Relaxed structures from a DFT study of Ba on Ca's site in CaF2 (Fm-3m)

They can include metastable forms and reference structures, such as a clean host or a free molecule. Learned potentials proposed many of the starting structures, and made any amorphous part.

A periodic cell (BaCa19F40), relaxed in r2SCAN:
60
Lattice="-2.7192 5.4383 8.1575 8.1575 5.4383 2.7192 -8.1575 5.4383 -2.7192" pbc="T T T"
F -6.694 6.904 -1.247
Ba 0.002 0.001 0.001
Ca -2.755 2.76 -0.004
Ca -5.42 5.44 0.046
Ca 0.003 5.44 0.001
Ca -2.753 8.119 -0.003
F -1.361 4.096 1.347
F -1.362 6.781 1.347
F -4.083 4.084 1.358
F 1.348 4.098 1.363
F 4.062 4.09 1.364
F -6.805 6.798 1.396
F -4.082 6.794 1.358
F 1.346 6.782 1.364
F 4.062 6.787 1.363
F -4.113 9.519 1.352
F -1.47 9.413 1.463
F 1.464 9.413 1.472
Ca -2.71 5.439 2.712
Ca 2.713 5.44 2.71
Ca -5.438 8.158 2.719
Ca -2.763 10.877 2.738
Ca -0.002 2.76 2.755
Ca -0.003 8.118 2.754
F -4.07 6.798 4.044
F -9.403 9.412 3.977
F -1.361 4.092 4.061
F 1.359 4.085 4.084
F -1.362 6.787 4.062
F 1.358 6.794 4.085
F 4.044 6.799 4.072
F -6.762 9.517 4.088
F -4.076 9.522 4.075
F -1.356 9.53 4.096
F 1.351 9.517 4.115
F -4.076 12.233 4.075
F -1.355 12.226 4.096
F 6.687 6.905 4.183
Ca 0.045 5.438 5.42
Ca -2.714 8.199 5.405
Ca 2.72 8.159 5.438
Ca -5.429 10.876 5.448
Ca -0.008 10.878 5.447
Ca -2.712 13.557 5.405
F -4.181 6.904 6.687
F -1.246 6.904 6.695
F 1.396 6.799 6.807
F -6.78 9.53 6.795
F -4.065 9.535 6.797
F -1.356 9.534 6.81
F 1.365 9.522 6.801
F 4.088 9.517 6.764
F -6.779 12.225 6.795
F -4.065 12.22 6.796
F -1.355 12.22 6.811
F 1.366 12.233 6.8
Ca 2.701 10.878 8.115
Ca 0.035 8.199 8.163
Ca 0.035 13.554 8.163
F 3.977 9.413 9.406

A periodic cell (BaCa19F40, charge -2), relaxed in r2SCAN:
60
Lattice="-2.7192 5.4383 8.1575 8.1575 5.4383 2.7192 -8.1575 5.4383 -2.7192" pbc="T T T"
F -3.969 4.031 -1.304
F -3.971 6.86 -1.306
F -6.75 7.019 -1.116
Ca -5.405 5.447 -0.086
Ca -2.695 2.661 0.009
Ca 0.01 5.447 0.003
Ca -2.697 8.226 0.01
F -4.067 4.083 1.331
F -1.357 4.119 1.34
F 4.012 4.057 1.343
F -4.068 6.806 1.332
F -1.357 6.773 1.341
F 4.011 6.834 1.343
F 1.343 4.125 1.384
F -6.797 6.799 1.431
F 1.343 6.767 1.386
F -4.133 9.491 1.381
F -1.395 9.329 1.576
F 1.407 9.312 1.603
Ca -2.73 5.446 2.682
Ca 2.747 5.445 2.717
Ca -5.426 8.119 2.714
Ca -2.717 10.885 2.652
Ca 0.008 2.829 2.821
Ca 0.007 8.064 2.821
F -9.48 9.303 3.857
F -1.398 4.115 4.05
F -4.074 6.798 4.023
F -6.697 9.463 4.045
F -4.073 9.55 4.033
F -4.074 12.218 4.033
F 1.369 4.113 4.132
F -1.396 6.774 4.051
F 1.371 6.781 4.131
F 4.024 6.84 4.1
F -1.321 9.554 4.125
F -1.321 12.214 4.126
F 1.363 9.532 4.151
F 6.764 7.002 4.297
Ca 2.732 8.211 5.434
Ca -2.731 8.262 5.358
Ba -10.831 10.881 5.441
Ca -2.734 13.504 5.359
Ca -5.496 10.884 5.45
Ca 0.026 10.884 5.495
Ca 0.017 5.448 5.571
F -4.127 6.988 6.595
F -1.323 7.028 6.581
F 4.083 9.532 6.743
F 1.461 6.87 6.766
F 1.367 9.522 6.841
F -4.049 9.562 6.785
F -1.346 9.558 6.833
F -4.051 12.205 6.786
F -1.346 12.212 6.833
F 1.368 12.245 6.84
Ca 0.005 8.072 8.169
Ca 2.698 10.885 8.214
Ca 0.007 13.7 8.167
F 4.028 9.341 9.314

A periodic cell (BaCa19F40, charge -2, atomic moments summing to 0.7 μB), relaxed in r2SCAN with forces of up to 0.14 eV/Å left:
60
Lattice="-2.7192 5.4383 8.1575 8.1575 5.4383 2.7192 -8.1575 5.4383 -2.7192" pbc="T T T"
Ba -8.148 5.441 -2.716
F -3.969 4.022 -1.298
F -3.969 6.857 -1.298
F -6.753 6.98 -1.158
Ca -5.396 5.439 -0.09
Ca -2.722 2.619 0.008
Ca 0 5.439 0.002
Ca -2.723 8.259 0.009
F -4.076 4.089 1.336
F -1.368 4.104 1.338
F -4.077 6.789 1.337
F -1.368 6.774 1.338
F 1.337 4.114 1.376
F -6.795 6.788 1.409
F 1.337 6.764 1.377
F -4.178 9.448 1.408
F -1.388 9.332 1.565
F 1.404 9.335 1.56
Ca -2.752 10.877 2.612
Ca -2.727 5.439 2.685
Ca 2.79 5.439 2.712
Ca -5.439 8.101 2.722
Ca 0.013 2.814 2.803
Ca 0.013 8.065 2.803
F -9.487 9.333 3.875
F -1.388 4.107 4.048
F -4.079 6.787 4.03
F -1.387 6.77 4.049
F -6.698 9.449 4.033
F -4.073 9.544 4.044
F -4.074 12.211 4.043
F 1.357 4.105 4.116
F 1.357 6.774 4.116
F 3.981 6.868 4.126
F -1.329 9.545 4.109
F 1.363 9.53 4.128
F -1.33 12.209 4.109
F 6.768 6.984 4.283
Ca 2.72 8.216 5.439
Ca -2.729 8.251 5.355
Ca -5.507 10.877 5.449
Ca -2.729 13.503 5.355
Ca 0.034 5.439 5.548
Ca 0.01 10.878 5.472
F -4.122 6.98 6.598
F -1.329 6.984 6.594
F 4.079 9.529 6.75
F 1.46 6.868 6.752
F -1.35 9.544 6.822
F 1.357 9.528 6.822
F -4.053 9.551 6.782
F -4.053 12.203 6.782
F -1.35 12.212 6.822
F 1.357 12.227 6.823
Ca 0.003 8.054 8.15
Ca 0.004 13.701 8.149
Ca 2.678 10.878 8.247
F 4.035 9.336 9.317
F 1.251 9.46 9.456
F 1.25 12.295 9.457

A periodic cell (BaCa19F40, charge -4, atomic moments summing to 0.6 μB), relaxed in r2SCAN with forces of up to 0.14 eV/Å left:
60
Lattice="-2.7192 5.4383 8.1575 8.1575 5.4383 2.7192 -8.1575 5.4383 -2.7192" pbc="T T T"
Ba -7.986 5.447 -2.558
F -6.392 7.176 -0.938
Ca -2.634 2.739 -0.026
Ca -5.413 5.446 -0.003
Ca -2.634 8.155 -0.025
F -4.051 4.073 1.361
F 4.036 4.096 1.373
F -1.41 4.162 1.35
F 1.356 4.19 1.376
F -1.413 6.73 1.352
F 1.358 6.702 1.38
F -4.05 6.818 1.361
F 4.037 6.795 1.373
F -4.163 9.542 1.37
F -6.752 6.835 1.537
F -1.657 9.416 1.536
F 1.757 9.158 1.776
Ca -0.031 2.68 2.654
Ca -2.729 5.445 2.717
Ca 2.705 5.444 2.711
Ca -5.408 8.163 2.705
Ca -0.032 8.208 2.656
Ca -2.718 10.885 2.827
F -9.349 9.427 3.79
F -1.384 4.099 3.987
F 1.341 4.075 4.045
F -4.094 6.795 4.048
F -1.384 6.792 3.987
F 1.34 6.816 4.046
F -6.706 9.492 3.987
F 3.991 6.787 4.089
F -4.087 9.513 4.094
F -4.089 12.255 4.094
F -1.428 9.471 4.19
F -1.428 12.295 4.192
F 6.493 6.917 4.257
F 1.405 9.495 4.255
Ca 0.062 5.445 5.387
Ca 2.748 8.167 5.425
Ca -5.544 10.884 5.414
Ca 0.006 10.884 5.357
Ca -2.737 8.171 5.532
Ca -2.737 13.598 5.531
F -1.194 6.902 6.505
F -4.233 6.817 6.65
F 1.45 6.84 6.706
F -4.073 9.601 6.728
F -4.073 12.167 6.726
F -6.627 9.477 6.814
F 1.356 9.512 6.838
F 4.062 9.534 6.767
F -1.299 9.592 6.777
F -1.297 12.175 6.776
F -6.624 12.29 6.814
F 1.358 12.257 6.838
Ca -0.068 8.111 8.147
Ca -2.698 10.886 8.149
Ca 2.633 10.885 8.129
Ca -0.066 13.656 8.148
F 3.924 9.515 9.368

A periodic cell (BaCa19F40, charge -4, atomic moments summing to 1.3 μB), relaxed in r2SCAN with forces of up to 0.26 eV/Å left:
60
Lattice="-2.7192 5.4383 8.1575 8.1575 5.4383 2.7192 -8.1575 5.4383 -2.7192" pbc="T T T"
Ba -7.973 5.45 -2.537
F -6.451 7.127 -0.999
Ca -2.615 2.753 -0.022
Ca -5.41 5.445 -0.005
Ca -2.616 8.139 -0.021
F -4.05 4.077 1.365
F 4.045 4.093 1.372
F -1.418 4.172 1.378
F 1.381 4.188 1.396
F -1.418 6.72 1.378
F 1.38 6.702 1.397
F -4.05 6.814 1.365
F 4.045 6.799 1.372
F -4.143 9.539 1.37
F -6.738 6.852 1.508
F -1.647 9.416 1.529
F 1.704 9.202 1.721
Ca -0.035 2.699 2.657
Ca -2.731 5.446 2.735
Ca 2.72 5.445 2.724
Ca -5.394 8.165 2.708
Ca -0.035 8.191 2.659
Ca -2.708 10.884 2.833
F -9.361 9.423 3.798
F -1.381 4.098 4.011
F -1.381 6.793 4.012
F -6.711 9.474 3.987
F 1.351 4.077 4.054
F -4.088 6.798 4.058
F 1.35 6.814 4.054
F 4.013 6.792 4.088
F -4.092 9.516 4.093
F -4.093 12.251 4.093
F 6.508 6.915 4.249
F -1.43 9.458 4.185
F 1.419 9.48 4.228
F -1.429 12.309 4.185
Ca 0.014 10.886 5.327
Ca 0.063 5.446 5.403
Ca 2.762 8.165 5.427
Ca -5.573 10.885 5.412
Ca -2.747 8.191 5.552
Ca -2.746 13.578 5.551
F -1.205 6.906 6.518
F -4.235 6.81 6.649
F 1.446 6.857 6.706
F -4.108 9.617 6.716
F -4.106 12.152 6.717
F -6.657 9.465 6.827
F 1.365 9.513 6.819
F 4.07 9.531 6.778
F -1.278 9.605 6.756
F -1.279 12.163 6.758
F -6.656 12.303 6.827
F 1.366 12.256 6.819
Ca -0.07 8.131 8.139
Ca -2.698 10.883 8.145
Ca 2.629 10.885 8.122
Ca -0.069 13.638 8.139
F 3.922 9.519 9.369

A periodic cell (BaCa19F40, charge -3, atomic moments summing to 0.3 μB), relaxed in r2SCAN with forces of up to 0.13 eV/Å left:
60
Lattice="-2.7192 5.4383 8.1575 8.1575 5.4383 2.7192 -8.1575 5.4383 -2.7192" pbc="T T T"
F -3.99 6.871 -1.329
F -6.65 7.09 -1.198
Ca -2.72 2.743 -0.016
Ca -5.473 5.48 -0.036
Ca -2.65 8.13 -0.008
Ba 0.138 10.735 0.142
F -4.057 4.096 1.346
F -1.36 4.098 1.319
F 1.324 4.121 1.359
F 4.034 4.109 1.379
F -1.408 6.71 1.386
F 1.377 6.68 1.392
F -4.068 6.813 1.364
F 4.06 6.803 1.365
F -4.162 9.552 1.359
F -6.755 6.884 1.457
F -1.668 9.36 1.557
F 1.766 9.135 1.761
Ca -2.718 5.434 2.709
Ca 2.695 5.44 2.718
Ca -5.4 8.183 2.702
Ca -0.012 8.199 2.692
Ca -0.031 2.713 2.761
Ca -2.668 10.918 2.782
F -9.347 9.374 3.768
F -1.393 4.118 3.993
F -6.692 9.501 3.991
F 1.325 4.111 4.07
F -4.078 6.811 4.061
F -1.379 6.806 4.053
F 1.363 6.82 4.081
F 4.054 6.806 4.076
F 6.651 6.945 4.149
F -4.064 9.538 4.083
F -4.083 12.252 4.075
F -1.407 9.497 4.198
F -1.417 12.315 4.167
F 1.417 9.512 4.252
Ca -2.735 8.182 5.449
Ca 2.762 8.181 5.422
Ca -5.534 10.878 5.418
Ca 0.017 10.885 5.367
Ca 0.035 5.488 5.46
Ca -2.761 13.573 5.522
F -4.15 6.856 6.734
F -1.303 6.946 6.66
F 1.443 6.883 6.737
F -4.12 12.14 6.732
F -6.63 9.497 6.805
F -4.023 9.523 6.791
F -1.333 9.536 6.83
F 1.375 9.547 6.843
F 4.071 9.544 6.766
F -1.298 12.15 6.757
F 1.382 12.262 6.801
Ca 2.669 10.918 8.144
Ca -0.041 13.639 8.13
Ca 0.031 8.149 8.151
Ca -2.696 10.944 8.154
F 3.898 9.478 9.36

A periodic cell (BaCa19F40, charge -3, atomic moments summing to 0.9 μB), relaxed in r2SCAN with forces of up to 0.11 eV/Å left:
60
Lattice="-2.7192 5.4383 8.1575 8.1575 5.4383 2.7192 -8.1575 5.4383 -2.7192" pbc="T T T"
F -3.991 6.872 -1.33
F -6.645 7.089 -1.195
Ca -2.721 2.743 -0.016
Ca -5.469 5.48 -0.034
Ca -2.655 8.132 -0.008
Ba 0.141 10.743 0.149
F -4.056 4.096 1.347
F -1.36 4.1 1.321
F 1.325 4.121 1.358
F 4.035 4.109 1.377
F -1.408 6.711 1.388
F 1.377 6.682 1.391
F -4.066 6.811 1.364
F 4.06 6.803 1.365
F -4.156 9.552 1.358
F -6.752 6.884 1.457
F -1.661 9.361 1.556
F 1.763 9.135 1.76
Ca -2.72 5.433 2.711
Ca 2.696 5.439 2.718
Ca -5.397 8.183 2.701
Ca -0.013 8.192 2.699
Ca -0.03 2.712 2.761
Ca -2.67 10.918 2.782
F -9.346 9.374 3.769
F -1.391 4.118 3.998
F -6.692 9.498 3.991
F 1.328 4.11 4.07
F -4.078 6.81 4.062
F -1.38 6.804 4.054
F 1.365 6.82 4.081
F 4.054 6.804 4.076
F 6.646 6.948 4.148
F -4.066 9.538 4.084
F -4.086 12.25 4.077
F -1.409 9.493 4.196
F 1.419 9.51 4.25
F -1.42 12.316 4.167
Ca -2.739 8.181 5.45
Ca 2.764 8.182 5.422
Ca -5.536 10.877 5.417
Ca 0.016 10.885 5.364
Ca 0.038 5.488 5.46
Ca -2.764 13.573 5.521
F -4.151 6.855 6.734
F -1.304 6.948 6.657
F 1.443 6.884 6.736
F -4.124 12.14 6.733
F -6.635 9.496 6.807
F -4.028 9.525 6.791
F -1.335 9.538 6.828
F 1.374 9.546 6.84
F 4.071 9.544 6.769
F -1.297 12.15 6.755
F 1.382 12.261 6.798
Ca 0.029 8.15 8.148
Ca 2.668 10.919 8.142
Ca -0.035 13.635 8.127
Ca -2.699 10.943 8.152
F 3.899 9.484 9.362

A periodic cell (BaCa19F40, charge -1, atomic moments summing to 0.3 μB), relaxed in r2SCAN with forces of up to 0.40 eV/Å left:
60
Lattice="-2.7192 5.4383 8.1575 8.1575 5.4383 2.7192 -8.1575 5.4383 -2.7192" pbc="T T T"
F -3.995 4.03 -1.314
F -3.994 6.849 -1.319
F -6.73 7 -1.147
Ca -5.405 5.446 -0.056
Ca -2.707 2.73 0.009
Ca -2.72 8.15 0.009
F -4.073 4.084 1.345
F -1.36 4.101 1.345
F -4.072 6.796 1.349
F -1.358 6.785 1.344
F -4.093 9.527 1.347
F 1.344 4.113 1.361
F 4.064 4.093 1.366
F -6.805 6.793 1.412
F 1.346 6.774 1.363
F 4.061 6.792 1.369
F -1.433 9.423 1.471
F 1.429 9.317 1.575
Ca -2.723 5.441 2.701
Ca 2.699 5.437 2.701
Ca -5.427 8.134 2.688
Ca -2.741 10.88 2.734
Ca -0.016 2.79 2.785
Ca -0.019 8.091 2.791
F -9.455 9.315 3.875
F -1.392 4.105 4.048
F -4.084 6.799 4.043
F -1.392 6.778 4.05
F -6.702 9.46 4.029
F -4.085 12.225 4.048
F 1.361 4.096 4.093
F 1.364 6.788 4.094
F 4.061 6.798 4.064
F -4.082 9.532 4.05
F -1.353 9.537 4.101
F 1.354 9.527 4.131
F -1.353 12.221 4.099
F 6.719 6.897 4.195
Ca -2.745 8.224 5.388
Ca 2.732 8.191 5.412
Ba -10.717 10.901 5.436
Ca -5.514 10.879 5.439
Ca -2.744 13.531 5.381
Ca 0.035 5.44 5.522
Ca 0.005 10.882 5.47
F -1.292 7.006 6.594
F -4.164 6.894 6.689
F 1.454 6.864 6.748
F -4.066 9.543 6.782
F -1.356 9.55 6.813
F 1.36 9.52 6.814
F 4.074 9.523 6.765
F -4.066 12.22 6.784
F -1.359 12.211 6.814
F 1.364 12.24 6.813
Ca -2.709 10.878 8.148
Ca 2.687 10.881 8.13
Ca 0.024 8.111 8.163
Ca 0.03 13.648 8.155
F 3.997 9.424 9.41

A periodic cell (BaCa19F40, charge -2, atomic moments summing to 0.6 μB), relaxed in r2SCAN with forces of up to 0.23 eV/Å left:
60
Lattice="-2.7192 5.4383 8.1575 8.1575 5.4383 2.7192 -8.1575 5.4383 -2.7192" pbc="T T T"
F -4.066 4.093 -1.335
F -4.053 6.803 -1.345
F -6.63 6.864 -1.118
Ba -0.156 0.173 0.03
Ca -2.65 2.662 0.028
Ca -0.021 5.39 0.043
Ca -2.743 8.24 0.01
Ca -5.382 5.42 0.068
F 3.974 4.017 1.326
F 3.967 6.865 1.34
F -4.077 4.073 1.388
F -1.415 4.178 1.427
F -6.785 6.8 1.444
F -4.076 6.816 1.353
F -1.372 6.805 1.356
F 1.326 6.816 1.402
F -4.175 9.46 1.446
F 1.397 4.204 1.461
F 1.421 9.47 1.489
F -1.428 9.365 1.576
Ca 0.03 2.801 2.707
Ca -2.744 5.47 2.73
Ca -2.788 10.854 2.713
Ca 2.827 5.472 2.754
Ca -5.462 8.142 2.775
Ca 0.008 8.123 2.784
F -4.094 6.797 4.006
F -9.453 9.47 4.003
F -1.367 4.1 4.08
F 1.372 4.089 4.12
F -1.378 6.797 4.054
F 1.356 6.801 4.12
F -6.793 9.534 4.114
F -4.102 9.528 4.115
F -1.347 9.543 4.137
F 1.359 9.527 4.139
F -4.083 12.24 4.114
F 3.971 6.863 4.182
F -1.333 12.23 4.194
F 6.621 6.981 4.46
Ca 0.035 5.424 5.414
Ca -2.697 13.559 5.424
Ca -2.705 8.243 5.497
Ca 2.699 8.193 5.499
Ca -5.454 10.915 5.474
Ca 0.008 10.912 5.47
F -4.263 6.983 6.47
F -1.201 6.869 6.605
F 1.375 6.805 6.825
F 1.327 9.518 6.825
F 4.073 9.532 6.783
F -4.126 9.625 6.78
F -1.32 9.63 6.79
F -4.063 12.243 6.829
F 1.332 12.251 6.846
F -1.373 12.252 6.871
Ca -0.134 8.175 8.181
Ca 2.635 10.855 8.221
Ca -0.031 13.623 8.189
F 4.015 9.371 9.341

A periodic cell (BaCa38F78), relaxed in r2SCAN:
117
Lattice="-8.1575 5.4383 8.1575 -8.1575 -8.1575 5.4383 8.1575 5.4383 8.1575" pbc="T T T"
Ba 0 -0.001 0.001
F -1.473 -1.471 1.471
Ca -2.762 0.003 2.761
F -4.066 -4.067 4.072
F -4.091 -1.359 4.093
F -1.356 -1.354 4.106
F -4.092 1.365 4.091
F -1.359 1.36 4.112
F 1.36 1.359 4.11
Ca -5.398 -5.398 5.436
Ca -2.713 -2.711 5.443
Ca -5.449 -0.003 5.447
Ca -2.714 2.721 5.446
Ca 2.712 2.718 5.444
Ca 0.003 0.005 5.45
F -6.687 3.968 6.688
F -6.8 -4.053 6.791
F -4.07 -4.067 6.799
F -6.803 -1.36 6.799
F -4.079 -1.359 6.796
F -1.359 -1.358 6.797
F -6.802 1.332 6.801
F -4.069 1.347 6.798
F -1.36 1.36 6.808
F 1.359 1.361 6.812
F -4.045 4.079 6.801
F -1.347 4.078 6.797
F 1.35 4.08 6.795
F 4.043 4.079 6.803
F -6.686 -6.689 6.911
Ca -5.447 -2.716 8.148
Ca -8.156 -5.4 8.197
Ca -8.158 -0.009 8.163
Ca -2.713 -0.009 8.155
Ca -5.398 2.679 8.159
Ca 0 2.725 8.15
Ca -2.704 5.438 8.155
Ca 2.704 5.439 8.161
F -9.518 -4.07 9.526
F -6.796 -4.069 9.528
F -4.093 -4.084 9.504
F -9.517 -1.371 9.521
F -6.797 -1.371 9.518
F -4.092 -1.36 9.506
F -1.358 -1.365 9.488
F -9.516 1.328 9.519
F -6.799 1.329 9.519
F -4.065 1.348 9.521
F -1.362 1.368 9.508
F 1.362 1.368 9.506
F -4.045 4.081 9.518
F -1.35 4.077 9.516
F 1.346 4.077 9.517
F 4.046 4.083 9.516
F -6.685 3.967 9.626
Ca -2.764 -2.721 10.837
Ca -0.002 0.039 10.838
Ca -8.158 -2.711 10.884
Ca -10.871 -0.007 10.878
Ca -5.446 -0.004 10.877
Ca -8.157 2.68 10.916
Ca -2.712 2.723 10.878
Ca 2.712 2.726 10.876
Ca -5.395 5.44 10.918
Ca -0.001 5.43 10.871
F -1.473 -1.249 12.128
F -12.205 -1.365 12.238
F -9.505 -1.358 12.237
F -6.809 -1.358 12.239
F -4.114 -1.362 12.236
F -9.521 1.351 12.249
F -6.797 1.351 12.247
F -4.094 1.371 12.233
F -1.36 1.389 12.236
F 1.357 1.391 12.235
F -4.067 4.078 12.249
F -1.362 4.09 12.237
F 1.358 4.09 12.233
F -1.363 6.787 12.226
F 1.359 6.789 12.229
F -6.8 4.084 12.266
F -4.065 6.803 12.251
Ca -8.159 -0.006 13.604
Ca -2.762 0.041 13.595
Ca -5.446 2.728 13.6
Ca 0 2.728 13.591
Ca -2.712 5.435 13.607
Ca -0.003 8.118 13.558
F -1.473 9.407 14.843
F -9.518 1.358 14.943
F -6.799 1.359 14.947
F -12.202 -1.361 14.951
F -9.508 -1.361 14.959
F -6.811 -1.36 14.957
F -4.114 -1.36 14.954
F -4.09 1.372 14.957
F -1.358 1.387 14.953
F -6.8 4.077 14.957
F -4.08 4.078 14.959
F -1.356 4.079 14.956
F -4.089 6.786 14.956
F -1.359 6.771 14.963
F -1.472 -1.249 15.066
Ca -10.871 0.001 16.31
Ca -5.445 -0.002 16.309
Ca -8.161 2.714 16.304
Ca -2.711 2.723 16.308
Ca -5.445 5.43 16.312
Ca -2.761 8.117 16.32
F -9.519 1.36 17.645
F -6.8 1.359 17.642
F -6.803 4.073 17.648
F -4.067 1.354 17.663
F -4.068 4.078 17.662
F -4.093 6.785 17.682
Ca -5.397 2.716 18.993
F -6.686 4.19 20.283

A periodic cell (BaCa38F78, charge -2, atomic moments summing to 0.7 μB), relaxed in r2SCAN:
117
Lattice="-8.1575 5.4383 8.1575 -8.1575 -8.1575 5.4383 8.1575 5.4383 8.1575" pbc="T T T"
Ca -2.752 -0.002 2.645
F -4.069 -4.068 4.072
F -4.087 -1.36 4.097
F -1.355 -1.372 4.131
F -1.347 1.346 4.126
F 1.35 1.345 4.125
F -4.085 1.363 4.085
Ca -5.403 -5.51 5.438
Ca -2.728 -2.716 5.436
Ca -5.43 0.001 5.438
Ca 0.002 -0.01 5.445
Ca -2.699 2.687 5.424
Ca 2.701 2.687 5.423
F -3.975 4.009 6.729
F 3.977 4.009 6.73
F -4.07 -4.059 6.798
F -6.798 -4.027 6.805
F -6.792 -1.36 6.797
F -4.078 -1.359 6.794
F -1.366 -1.359 6.797
F -6.797 1.305 6.784
F -4.07 1.341 6.795
F -1.351 1.355 6.814
F 1.353 1.354 6.816
F -1.347 4.078 6.798
F 1.349 4.077 6.796
F -9.565 -6.607 6.983
F -6.749 -6.608 6.987
Ca -8.156 -0.006 8.146
Ca 0.001 2.755 8.141
Ca -8.157 -5.363 8.232
Ca -5.429 -2.72 8.153
Ca -2.727 -0.003 8.156
Ca -5.405 2.791 8.155
Ba -8.154 5.435 8.153
Ca -2.806 5.438 8.156
F -9.525 -4.055 9.546
F -6.788 -4.055 9.546
F -4.087 -4.081 9.505
F -9.508 -1.38 9.512
F -6.804 -1.38 9.51
F -4.087 -1.359 9.496
F -1.357 -1.347 9.461
F -9.504 1.309 9.503
F -6.808 1.31 9.505
F -4.068 1.349 9.517
F -1.368 1.391 9.49
F 1.371 1.392 9.487
F -1.347 4.08 9.514
F 1.347 4.081 9.516
F -3.977 4.011 9.587
F 3.977 4.012 9.583
F -9.567 3.886 9.707
F -6.75 3.887 9.705
Ca -10.856 0.012 10.843
Ca -5.457 0.013 10.842
Ca 0.001 0.077 10.799
Ca -5.405 5.436 10.802
Ca 0 5.426 10.838
Ca -8.156 -2.707 10.911
Ca -2.75 -2.717 10.947
Ca -2.699 2.707 10.907
Ca 2.7 2.707 10.907
Ca -8.157 2.641 10.95
F -1.406 -1.168 12.047
F 1.41 -1.166 12.043
F -9.503 -1.362 12.233
F -6.81 -1.361 12.236
F -12.133 -1.292 12.166
F -4.179 -1.293 12.163
F -4.088 1.37 12.232
F -1.348 1.409 12.246
F 1.348 1.41 12.247
F -1.352 4.099 12.24
F 1.352 4.1 12.237
F -4.069 6.8 12.245
F -1.367 6.774 12.203
F 1.369 6.774 12.203
F -9.527 1.328 12.262
F -6.788 1.328 12.26
F -6.799 4.066 12.289
F -4.069 4.078 12.253
Ca 0.001 8.084 13.52
Ca -5.35 -2.719 13.594
Ca -2.753 -0.07 13.595
Ca -8.157 -0.036 13.609
Ca -5.429 2.722 13.594
Ca 0 2.726 13.604
Ca -2.726 5.439 13.596
F -1.408 9.329 14.764
F 1.409 9.326 14.766
F -9.509 1.365 14.934
F -6.805 1.365 14.935
F -1.358 6.746 14.945
F -9.505 -1.358 14.953
F -6.809 -1.358 14.951
F -12.133 -1.29 15.02
F -4.18 -1.29 15.021
F -4.086 1.379 14.955
F -1.359 1.413 14.966
F -6.79 4.078 14.953
F -4.077 4.078 14.955
F -1.364 4.079 14.953
F -4.087 6.778 14.952
Ca -10.856 0.032 16.327
Ca -5.457 0.032 16.326
Ca -8.157 2.729 16.306
Ca -2.726 2.718 16.312
Ca -5.429 5.434 16.314
Ca -2.753 8.228 16.311
F -9.506 1.374 17.625
F -6.809 1.373 17.623
F -6.801 4.092 17.618
F -4.071 1.357 17.665
F -4.069 4.078 17.654
F -4.088 6.787 17.678
Ca -5.406 2.721 19.107

A periodic cell (BaCa38F78, charge -1, atomic moments summing to 0.3 μB), relaxed in r2SCAN:
117
Lattice="-8.1575 5.4383 8.1575 -8.1575 -8.1575 5.4383 8.1575 5.4383 8.1575" pbc="T T T"
F -1.45 -1.469 1.477
Ca -2.74 -0.001 2.753
F -4.068 -4.063 4.083
F -4.084 -1.354 4.101
F -1.363 -1.363 4.12
F -4.083 1.363 4.088
F -1.353 1.351 4.115
F 1.355 1.357 4.146
Ca -5.397 -5.489 5.448
Ca -2.702 2.703 5.441
Ca -2.725 -2.719 5.456
Ca -5.444 0.01 5.455
Ca 0.011 -0.004 5.458
Ca 2.717 2.706 5.451
F -4.072 -4.065 6.813
F -6.807 -4.031 6.807
F -6.794 -1.36 6.807
F -4.083 -1.359 6.806
F -1.364 -1.359 6.807
F -6.806 1.311 6.807
F -4.072 1.348 6.804
F -1.353 1.357 6.814
F 1.363 1.36 6.831
F -3.986 4.027 6.758
F -1.338 4.079 6.809
F 1.362 4.079 6.809
F 4.056 4.078 6.811
F -6.73 -6.597 7.015
Ca -8.171 -5.378 8.227
Ca -5.444 -2.727 8.159
Ca -8.149 -0.012 8.164
Ca -2.725 0 8.158
Ca 0 2.736 8.157
Ca -5.402 2.772 8.168
Ba -8.026 5.434 8.169
Ca -2.784 5.438 8.165
Ca 2.716 5.439 8.168
F -9.527 -4.057 9.547
F -4.086 -4.082 9.526
F -9.511 -1.368 9.527
F -6.796 -1.383 9.527
F -4.086 -1.364 9.514
F -1.364 -1.355 9.493
F -9.511 1.334 9.515
F -6.806 1.301 9.527
F -4.071 1.344 9.529
F -1.371 1.38 9.504
F 1.367 1.384 9.513
F -1.339 4.08 9.525
F 1.361 4.081 9.526
F 4.059 4.084 9.526
F -6.794 -4.069 9.551
F -3.986 4.025 9.58
F -6.732 3.873 9.728
Ca -0.013 0.061 10.824
Ca -5.4 5.438 10.833
Ca -8.157 -2.709 10.904
Ca -2.742 -2.716 10.862
Ca -10.858 0.009 10.87
Ca -5.441 -0.004 10.873
Ca -8.172 2.659 10.946
Ca -2.703 2.712 10.902
Ca 2.718 2.723 10.898
Ca 0 5.429 10.87
F 1.428 -1.15 12.044
F -1.446 -1.25 12.139
F -9.495 -1.36 12.246
F -6.796 -1.361 12.249
F -4.1 -1.363 12.243
F -12.142 -1.306 12.195
F -4.087 1.362 12.243
F 1.354 1.42 12.247
F -1.354 4.087 12.249
F 1.362 4.103 12.244
F -1.371 6.776 12.225
F 1.364 6.789 12.224
F -9.529 1.339 12.27
F -6.793 1.336 12.256
F -1.354 1.385 12.253
F -6.806 4.075 12.295
F -4.071 4.074 12.258
F -4.07 6.8 12.262
Ca -0.013 8.099 13.545
Ca -8.158 -0.017 13.616
Ca -2.744 0.025 13.607
Ca -5.444 2.728 13.6
Ca 0.009 2.73 13.609
Ca -2.724 5.43 13.605
F 1.426 9.316 14.761
F -6.796 1.359 14.943
F -1.447 9.409 14.855
F -9.498 -1.36 14.965
F -6.797 -1.359 14.964
F -4.103 -1.357 14.963
F -12.14 -1.307 15.017
F -9.511 1.362 14.956
F -4.084 1.373 14.963
F -1.365 1.392 14.97
F -6.792 4.079 14.964
F -4.082 4.079 14.967
F -1.363 4.078 14.965
F -4.085 6.784 14.968
F -1.364 6.767 14.962
F -1.448 -1.251 15.071
Ca -10.861 0.017 16.332
Ca -5.44 0.013 16.323
Ca -8.148 2.724 16.312
Ca -2.725 2.727 16.327
Ca -5.443 5.429 16.333
Ca -2.743 8.133 16.322
F -6.805 1.363 17.624
F -6.807 4.08 17.636
F -9.512 1.371 17.658
F -4.07 1.356 17.673
F -4.069 4.085 17.671
F -4.086 6.797 17.688
Ca -5.398 2.719 19.098
